First-principles data

crystal & symmetry & method & remark & ω$_{max}$(Γ) [1/cm] & expt. \\
\hline
Ag$_{2}$F$_{8}$SrTi & #10 & DFT-r2SCAN & without LO-TO splitting & 590 & - \\
GaO$_{12}$P$_{3}$Zr$_{2}$ & #167 & DFT-r2SCAN & has imaginary modes; without LO-TO splitting & 1213 & - \\
BrHORb$_{2}$ & #11 & r2SCAN+rVV10 & without LO-TO splitting & 3751 & - \\
LaNb$_{3}$O$_{9}$ & #11 & DFT-r2SCAN & has imaginary modes; without LO-TO splitting & 927 & - \\
CsAlCl₄ & Pnma, #62 & r2SCAN+rVV10 & without LO-TO splitting & 528 & highest zone-centre phonon = 503 cm⁻¹ (Raman) \\
MgRuF6 & R-3 & DFT-r2SCAN & without LO-TO splitting & 645 & - \\
MnSnF4 & P-1 & r2SCAN+U & without LO-TO splitting & 452 & - \\
Sr2ZrO4 & Pbam & DFT-r2SCAN & without LO-TO splitting & 631 & - \\
BeGeSb2 & I-42d & r2SCAN+rVV10 & without LO-TO splitting & 503 & - \\
B$_{6}$CdO$_{18}$SnSr$_{6}$ & #148 & DFT-r2SCAN & without LO-TO splitting & 1336 & - \\
CdPtF6 & R-3 & DFT-r2SCAN & without LO-TO splitting & 612 & - \\
CdMoTeO₆ & P4̄2₁m, #113 & r2SCAN+rVV10 & without LO-TO splitting & 967 & - \\